V2CAs MAX phase
functional: r2SCAN0
mean atomic volume: 11 Å³/atom

Au2HfAl (Fm-3m)
functional: RPBE
mean atomic volume: 19 Å³/atom

ZnSc2S4 (Fd-3m)
functional: vdW-DF3-opt2
mean atomic volume: 20 Å³/atom

xenotime YPO4
functional: r2SCANh
mean atomic volume: 12 Å³/atom
measured: volume 11.94 Å³/atom (diffraction)